Task: estimate the RPBE result for a freestanding sheet of MoTe₂.
Answer: calculated band gap E_g 0.96 eV

As measured, unstrained AuSn (B8_1, P63/mmc) has a band gap of 0 eV (a metal, no gap).
Task: estimate the PW91 result for delta-AuSn (P6₃/mmc) (-2% uniaxial strain parallel to [11̄00]).
Answer: calculated band gap E_g 0.00 eV

Q: What does HSE06@PBE give for a freestanding sheet of Ge₃Si₃P₄As₂?
A: The calculated band gap E_g is 2.28 eV.

Task: estimate the DFT (PBE) result for In₃GaN₄ (Pm) ((001)-plane biaxial strain: -1.5%).
Answer: calculated band gap E_g 0.00 eV

Q: What does HSE06@PBE give for La₂Se₂HI (Pmm2) ((100)-plane biaxial strain: -1%)?
A: The calculated band gap E_g is 0.86 eV.

Q: What does DFT (r2SCAN) give for TaNb₃P₄ (Pm) (+1% strain along the [001] axis, no transverse cell relaxation)?
A: The calculated band gap E_g is 0.00 eV.

Experimentally, GeSe (Pnma) has a band gap of 1.13 eV (single crystal, room-temperature absorption).
Q: What does r2SCAN+rVV10 give for α-GeSe (Pnma)?
A: The calculated band gap E_g is 0.78 eV.

Task: estimate the HSE06@PBE result for SnGeO₂ (Cm).
Answer: calculated band gap E_g 2.37 eV

Q: What does hybrid DFT (HSE06) give for Ba2AgO6I (Fm-3m) (at 6 GPa)?
A: The calculated band gap E_g is 0.96 eV.

Task: estimate the HSE06@PBE result for GaAlSeS (P3m1) ((0001)-plane biaxial strain: -1.2%).
Answer: calculated band gap E_g 1.99 eV

When unstrained Mn2AlB2 (Cmmm) is measured, the band gap is 0 eV (metallic, no gap).
Task: estimate the DFT (PBE) result for Mn₂AlB₂ MAB phase (+2.4% uniaxial strain parallel to [100]).
Answer: calculated band gap E_g 0.00 eV

Q: What does DFT (PBE) give for TaW₃Si₈ (I4/mmm) (+1% uniaxial strain parallel to [001])?
A: The calculated band gap E_g is 0.00 eV.

Task: estimate the PBEsol+SOC result for Mo₃Ag (Pm3̄n).
Answer: calculated band gap E_g 0.00 eV

Task: estimate the DFT (r2SCAN) result for a freestanding sheet of TiSnS₄ (under an in-plane biaxial strain of -1.2%).
Answer: calculated band gap E_g 0.23 eV

Q: What does DFT (LDA) give for Sn₂InTaO₆ (P4/mmm)?
A: The calculated band gap E_g is 1.37 eV.

In experiments on CdAl2S4 (I-4), the band gap is 3.82 eV (single crystal, 295 K, transmittance and reflectance).
Task: estimate the optB88-vdW result for spinel CdAl₂S₄ (Fd3̄m).
Answer: calculated band gap E_g 2.45 eV